Simulation summary

When tetragonal BaCu$_5$P$_2$Zn [#123] is calculated with r²SCAN, the ratio of absorption cross-section to particle volume for a small sphere suspended in water at wavelengths of 400 to 700 nm is 18 μm²/μm³ and the ratio of absorption cross-section to particle volume for a small sphere suspended in water at wavelengths of 700 to 1350 nm is 8.9 μm²/μm³.

When α-AlF$_6$Na$_3$ is calculated with r²SCAN, the aluminum electric field gradient (V$_{zz}$) is 0.161 ×10²¹ V/m², the EFG asymmetry (Al) is 0.93, the magnitude of C$_Q$(Al) is 0.570 MHz and the maximum aluminum nuclear quadrupole resonance (NQR) frequency is 0.152 MHz.

We ran r²SCAN+U on monoclinic As$_2$MnO$_8$Sr [#12] and found that its ∂E$_g$/∂p is 36.8 meV/GPa, its computed band gap volume deformation potential is -2.30 eV, its computed a$_V$ (lowest direct gap) is -2.05 eV, its volume scaling exponent of the magnetic moment is 0.21 and its bulk modulus under hydrostatic loading is 62.4 GPa.

We ran HSE06 on MgCl2·4H2O [Pbcn] and found that its computed minimum direct energy gap is 6.96 eV and its computed fundamental gap including spin–orbit effects is 6.96 eV.

When h-BN [#194] is calculated with HSE06, the computed minimum direct energy gap is 6.02 eV and the computed fundamental gap including spin–orbit effects is 5.52 eV. When it is measured, the band gap is 5.97 eV (h-BN, approximate). When BN (hexagonal (h-BN), P63/mmc) is measured, the smallest direct gap is 6.45 eV (film, doped, 300 K, photocurrent excitation spectroscopy).

When orthorhombic PuRbSe$_3$Zn [#63] is calculated with r²SCAN+rVV10, the magnitude of the Pu spin magnetic moment with spin-orbit coupling is 4.66 Bohr magnetons and the total spin moment (SOC included) is 4.86 μB per formula unit.

When rhombohedral F$_6$HgMg [#148] is calculated with r²SCAN shifted to the HSE06 gap, the computed absorption edge offset above E$_g$ is 0.53 eV, the threshold energy for direct absorption of 10 per micrometer is 3.08 eV, the optical absorption coefficient for vertical transitions at a wavelength of 589 nm is 0.00 per μm and the ideal solar cell efficiency η (thickness L = 0.5 μm, direct absorption) is 4.1 %.

When monoclinic K$_3$NdS$_6$Tm$_2$ [#12] is calculated with r²SCAN+rVV10, the average QTAIM atomic volume of K is 20.7 Å3, the average QTAIM atomic volume of Nd is 18.9 Å3, the average QTAIM atomic volume of Tm is 14.6 Å3 and the average QTAIM atomic volume of S is 32.8 Å3.

When K2VSe3 [P-1] is calculated with r²SCAN+rVV10, the valence-band hole effective mass at an angle of 2° to a is 3.9 m_e, the hole effective mass at 7° from the normal to the ac plane is 18 m_e and the hole mass 17° off the ab-plane normal is 29 m_e.

We ran r²SCAN on BaOsH9 [P63/mmc] and found that its formation enthalpy is -0.20 eV per atom.

When CsHgGa2Br8 [R-3] is calculated with HSE06, the computed energy band gap is 0.93 eV.

We ran r²SCAN+U on monoclinic FeNa$_2$O$_4$Tl [#10] and found that its electron m* at 4° relative to the a axis is 0.29 m_e, its electron effective mass m$_e$* along the b direction is 0.37 m_e and its electron mass 4° off the ab-plane normal is 0.57 m_e.

When rhombohedral BiCaO$_{12}$P$_3$Ti [#161] is calculated with r²SCAN, the K/μ is 2.73, the compressional wave velocity is 6.02 km/s, the shear sound velocity is 2.99 km/s, the mean sound speed is 3.35 km/s, the Debye temperature θ$_D$ is 421 K and the minimal lattice thermal conductivity (k$_{min}$) is 1.2 W/(m K).

When Na2PbUS4 [P2/m] is calculated with r²SCAN, the S 3p PDOS per atom integrated over occupied states is 4.7 and the band center ε_3p − E$_{VBM}$ of occupied S states is -2.85 eV.

We ran r²SCAN on tetragonal FeSiZr [#129] and found that its shear modulus μ is 85.2 GPa, its elastic modulus (E) is 214 GPa, its negative ratio of transverse to axial strain is 0.26, its ρ$_{calc}$ is 6.20 g/cc, its bulk modulus under hydrostatic loading is 147 GPa and its elastic anisotropy (universal index) is 1.2.

We ran HSE06 on Rb2ScNpTe4 [P2/m] and found that its computed energy band gap is 1.40 eV.